Task: estimate the DFT (r2SCAN) result for pseudobrookite magnesium dititanate ((100) plane strained biaxially by +1%).
Answer: calculated bandgap energy 3.27 eV
Experiment gives unstrained MgTi2O5 (pseudobrookite, Cmcm) a band gap of 3.4 eV.

Q: What does DFT (r2SCAN) give for Zr2Al (I4/mcm)?
A: The electronic DOS in a window of about ±0.2 eV centered on the Fermi energy is 0.997 states/eV per atom.

Q: What does rVV10 give for FeTiCl₆ (No. 146)?
A: The V/N is 23.1 A^3/atom.

Task: estimate the DFT-PBEsol result for Cd4SSeTe2 (P3m1) (remark: doubtful: the gap is so narrow that the bands may be crossed or inverted).
Answer: calculated minimum vertical band gap 0.073 eV

Task: estimate the DFT (r2SCAN) result for Ga4As3P (Pmm2).
Answer: V/N 22.1 A^3/atom

Q: What does HSE06@PBE give for boron nitride (No. 187) (uniaxial strain ε = +1% along [112̄0])?
A: The calculated bandgap energy is 5.63 eV.
In the lab, unstrained BN (P-6m2) shows an optical gap of 6.04 eV (deep-UV cryogenic micro-photoluminescence of the exciton).

Task: estimate the DFT-PBE result for orthorhombic tridymite (silica) (No. 20) (remark: doubtful).
Answer: directionally averaged hole effective mass (harmonic mean) 2.442 m0

Q: What does DFT (r2SCAN) give for Nb3Te4 (P63/m)?
A: The electronic DOS in a window of about ±0.4 eV centered on the Fermi energy is 0.383 states/eV per atom.

Task: estimate the hybrid DFT (HSE06) result for Zn₂SSe (No. 156) (3 GPa).
Answer: calculated bandgap energy 2.62 eV

Q: What does TPSS give for MgHgSeTe (No. 160)?
A: The E_f is -0.64 eV per atom.

Task: estimate the rev-vdW-DF2 result for ScGe₂SbTe₅ (No. 156) (uniaxial strain ε = +3.6% along [112̄0]).
Answer: calculated bandgap energy 0.31 eV

Task: estimate the DFT (LDA) result for Mo₂W₂Se₇Te (No. 8) (remark: doubtful: it includes the strain energy of another functional's geometry).
Answer: E_f -0.59 eV per atom

Task: estimate the MACE-MPA-0 (machine-learned potential) result for Pb₂SiC (No. 8) (remark: without LO-TO splitting).
Answer: top zone-centre optical mode 587 cm-1

Q: What does DFT-PBE give for FeGeO3 (C2/c) (+3% biaxial strain in the (001) plane) (remark: doubtful: the gap is so narrow that the bands may be crossed or inverted)?
A: The calculated bandgap energy is 0.06 eV.

Q: What does PBE+D3(BJ) give for trigonal selenium (No. 154) (-3.6% (101̄0) biaxial strain, out-of-plane dimension fixed) (remark: doubtful)?
A: The static k value is 34.4.
In experiments on unstrained Se (hexagonal, P3121), the static permittivity is 8.5 (300 K).

Q: What does DFT (r2SCAN) give for Rh₂Sb (No. 225)?
A: The electronic DOS in a window of about ±0.2 eV centered on the Fermi energy is 0.403 states/eV per atom, the average band velocity magnitude at EF is 7.326 10⁵ m/s, the arithmetic mean of the Voigt and Reuss shear moduli is 56.69 GPa, the aggregate Young's modulus Y (VRH) is 153.7 GPa, the elastic constant C11 is 265.2 GPa and the elastic constant C12 is 132.6 GPa.

Task: estimate the DFT-PBEsol result for lanthanum dititanate (No. 36) ((001) plane strained biaxially by +1%).
Answer: V/N 12.6 A^3/atom
When unstrained La2Ti2O7 (P21) is measured, the volume is 12.65 Å³/atom (diffraction).

Q: What does DFT-PBE give for CdK₂SiSe₄ (No. 82) (uniaxial strain ε = +1% along [110])?
A: The c is 8.802 Å, the ρ is 3.561 g/cm³, the average nearest-neighbor distance ⟨dNN⟩ is 2.616 Å, the shortest bond length from Se to its first coordination sphere is 2.303 Å, the maximum distance from Se to its first-shell neighbors is 2.305 Å and the strain averaged over the two transverse directions is -0.524 %.

Q: What does DFT (LDA) give for MoSSe (No. 156) (remark: doubtful: it includes the strain energy of another functional's geometry)?
A: The E_f is -0.91 eV per atom.

Q: What does DFT-PBE give for TaVSe5 (I4mm)?
A: The electronic DOS in a window of about ±0.2 eV centered on the Fermi energy is 0.571 states/eV per atom, the spin polarization P close to the Fermi level is 35.49 % and the maximum atom-resolved spin moment is 0.913 μ_B.

Q: What does DFT (r2SCAN) give for Hf₂LaKO₆ (No. 38)?
A: The directionally averaged hole effective mass (harmonic mean) is 1.367 m0.

Task: estimate the DFT (LDA) result for Ni₂ZnO₄ (No. 88).
Answer: V/N 9.4 A^3/atom

Q: What does r2SCAN+D3(BJ) give for In₂PAs (No. 156)?
A: The calculated bandgap energy is 0.28 eV.

Task: estimate the AM05 result for Pt₂ZnCaF₁₂ (No. 2).
Answer: calculated minimum vertical band gap 2.168 eV